When tetragonal GeO<sub>2</sub> is calculated with PBEsol, Reuss's bound, as under hydrostatic pressure, the bulk elastic modulus is 222 GPa. In the lab, it shows a bulk modulus of 250 GPa (rutile type).

When Ba2CuTeO6 (C2/m) is calculated with vdW-DF2 (remark: it relaxed far from the starting structure; in its own antiferromagnetic order), the net magnetization is 0.00 μ_B/atom.

We ran r²SCAN, corrected for spin-orbit coupling on monoclinic W<sub>18</sub>O<sub>49</sub> and found that its E<sub>f</sub> is -2.29 eV/atom. In the lab, it shows a formation enthalpy of -13800 kJ/mol (monoclinic).

When B2 LuIr (Pm-3m) is calculated with PBEsol, the a-axis lattice constant is 3.312 Å. Measurements on LuIr (Pm-3m) find a = 3.33 Å (diffraction).

When layered perovskite Nb<sub>2</sub>Sr<sub>2</sub>O<sub>7</sub> (Cmc2<sub>1</sub>, no. 36) is calculated with r²SCANh, the a-axis lattice constant is 3.951 Å, the length of lattice vector b is 26.840 Å and the lattice parameter c is 5.720 Å. As measured, it has a = 3.933, b = 26.726, c = 5.683 Å (diffraction, on the paper's own axes).

We ran r²SCAN+rVV10, corrected for spin-orbit coupling on YNaTe<sub>4</sub>O<sub>10</sub> (P4<sub>2</sub>/nbc, no. 133) and found that its E<sub>f</sub> is -1.72 eV/atom.

When NaCaB<sub>5</sub>O<sub>6</sub>(OH)<sub>6</sub>·5H<sub>2</sub>O (P-1, no. 2) is calculated with r²SCAN, the second-order elastic constant C<sub>33</sub> is 66.5 GPa, the second-order elastic constant C<sub>44</sub> is 18.2 GPa and the second-order elastic constant C<sub>66</sub> is 13.1 GPa.

When spinel CdCr2O4 (Fd-3m) is calculated with PBE0, the Cr spin moment is 2.49 μB.

We ran HSE06 on KAl<sub>3</sub>S<sub>2</sub>O<sub>14</sub>H<sub>6</sub> (R-3m, no. 166) and found that its a-axis lattice constant is 7.000 Å and its lattice parameter c is 17.556 Å. As measured, it has a = 6.982, c = 17.32 Å (alunite).

We ran AM05 on Bi<sub>2</sub>Cs<sub>3</sub>I<sub>6</sub>Cl<sub>3</sub> (P-3m1, no. 164) and found that its atomic volume is 44.1 Å^3/atom.

When LiCsSO<sub>4</sub> (Pnma, no. 62) is calculated with optB88-vdW, the E<sub>f</sub> is -2.04 eV/atom.

When spinel Sn3N4 (Fd-3m) is calculated with r²SCAN, Reuss's bound at 300 K, the bulk elastic modulus is 181 GPa. In experiments on it, the bulk modulus is 158 GPa (powder, high-pressure X-ray diffraction in argon).